{"formula": "FeIr4", "sg": "I4/m, #87", "case": "pH: 0", "xc": "a Pourbaix diagram (r2SCAN, with tabulated energies of ions and oxides)", "driving force to decompose in water at pH 0 and 0.34 V [eV per atom]": 0.32, "share of its atoms other than O and H that dissolve or leave as gas at pH 0 and 0.34 V [%]": 20, "volume of the solids with oxygen that it turns into at pH 0 and 0.34 V, over its own": 0.0}